r²SCAN+D4 predicts that rocksalt SrSe (Fm-3m, #225) has a static dielectric constant of 10.3. In the lab, it shows a static permittivity of 8.5.
PBE0 gives perovskite SrGeO3 a static dielectric constant of 20.8. Experimentally, it has a static permittivity of 100 (perovskite, approximate, powder compact, capacitance at 100 kHz, decompressed high-pressure phase, far-IR reflectivity and capacitance).
r²SCAN+D4, with HSE06's ε∞ predicts that orthorhombic FeYO3 has a static dielectric constant of 28.5.
r²SCAN+D4 gives tetragonal WPbO4 a static dielectric constant of 23.9. Experimentally, it has a static permittivity of 21.4 (ceramic, microwave frequency).
r²SCAN+D3 predicts that MgGa2S4 (C2/c) has a static dielectric constant of 9.2.
r²SCAN predicts that ZnEr2BaO5 (Pnma, #62) has a static dielectric constant of 18.5. Experiment gives it a static permittivity of 16.3 (ceramic, at 9.9 GHz).
r²SCAN+U, with HSE06's ε∞ gives orthorhombic FeGdO3 a static dielectric constant of 25.5.
r²SCAN+D3, with HSE06's ε∞ predicts that Ca4GdO(BO3)3 (Cm) has a static dielectric constant of 10.1. As measured, Ca4GdO(BO3)3 (Cm) has a static permittivity of 9.4 (along a, capacitance at 100 kHz).
revPBE+D3 predicts that perovskite CoKF3 has a static dielectric constant of 8.6. As measured, it has a static permittivity of 7.04 (capacitance at 100 kHz).
r²SCANh predicts that SrGa2S4 (Fddd) has a static dielectric constant of 8.4. When it is measured, the static permittivity is 14 (orthorhombic).
revPBE predicts that thenardite (Na2SO4) (Fddd, #70) has a static dielectric constant of 6.8. Measurements on it find a static permittivity of 7.9 (298 K).
revPBE gives tetragonal spinel LiZnNbO4 (P4322) a static dielectric constant of 19.5. In the lab, it shows a static permittivity of 14.6 (powder, microwave resonance at 8.7 GHz).
PBE+D3 gives ZnHo2BaO5 (Pnma, #62) a static dielectric constant of 20.5. As measured, it has a static permittivity of 17.2 (ceramic, at 9.8 GHz).
HSE06+D3 gives KI (Fm-3m, #225) a static dielectric constant of 4.7. Experiment gives KI (Fm-3m) a static permittivity of 5 (single crystal, 293 K, at 1 MHz).
revPBE+D3 gives MgTe2O5 (Pbcn, #60) a static dielectric constant of 15.8. Measurements on it find a static permittivity of 10.5 (ceramic, at 5.3 GHz).
PBEsol gives CaTe2O5 (P2_1/c, #14) a static dielectric constant of 13.2. When CaTe2O5 (phase not stated) is measured, the static permittivity is 19.3 (ceramic, at 10 GHz).
LDA gives olivine-type MgLiPO4 a static dielectric constant of 7.1. In the lab, it shows a static permittivity of 6.4 (ceramic, sintered at 950 C for 2 h).
PBE predicts that TaBiO4 (Pnna, #52) has a static dielectric constant of 53.1. In experiments on TaBiO4 (phase not stated), the static permittivity is 43.5 (ceramic, at microwave frequency).
PBE+D3 predicts that perovskite BaZrS3 (Pnma) has a static dielectric constant of 68.1. Experiment gives it a static permittivity of 80 (distorted perovskite (GdFeO3 type), single crystal, impedance spectroscopy).
PBEsol predicts that VMg2BiO6 (Pnma, #62) has a static dielectric constant of 13.4.
r²SCAN+D4 predicts that trirutile Ta2ZnO6 has a static dielectric constant of 38.3. In experiments on Ta2ZnO6 (Pbcn), the static permittivity is 38 (ceramic, at microwave frequency).
HSE06+D3 gives chalcopyrite SnZnP2 (I-42d, #122) a static dielectric constant of 11.5. Experimentally, it has a static permittivity of 10 (chalcopyrite, 300 K).
BLYP predicts that Nb2MgBa3O9 (P-3m1, #164) has a static dielectric constant of 74.6. Measurements on Nb2MgBa3O9 (P-3m1) find a static permittivity of 32 (complex perovskite, ceramic, microwave frequency).
r²SCAN+U+rVV10, with HSE06's ε∞ gives CdCl2-type CoCl2 a static dielectric constant of 5.5.
PBEsol predicts that cubic BaF2 (Fm-3m, #225) has a static dielectric constant of 8.5. Experimentally, BaF2 (Fm-3m) has a static permittivity of 7.32 (292 K, 500 Hz to 100 GHz).
r²SCAN+D4 gives α-GeS a static dielectric constant of 17.2. Experiment gives GeS (Pnma) a static permittivity of 25.1 (along c).
r²SCAN, with HSE06's ε∞ gives brown phase CuNd2BaO5 a static dielectric constant of 20.6. In the lab, CuNd2BaO5 (P4/mbm) shows a static permittivity of 17.6 (ceramic, microwave frequency).
r²SCAN+D4, with PBEsol+U's ε∞ predicts that corundum-type Nb2Co4O9 has a static dielectric constant of 20.7. Experiment gives it a static permittivity of 16.4 (ceramic, at microwave frequency).
r²SCAN+D4 predicts that K2Mo3O10 (C2/c) has a static dielectric constant of 8.3. In the lab, it shows a static permittivity of 5.6 (ceramic, microwave frequency, sintered at 520 °C).
r²SCANh gives V2CaO6 (C2/m, #12) a static dielectric constant of 10.7. As measured, it has a static permittivity of 10.2 (powder, microwave dielectric measurement).
PBE gives rutile ZnF2 a static dielectric constant of 8.6.
revPBE gives zinc-blende ZnSe (F-43m) a static dielectric constant of 11.0. In the lab, it shows a static permittivity of 9.2 (zincblende).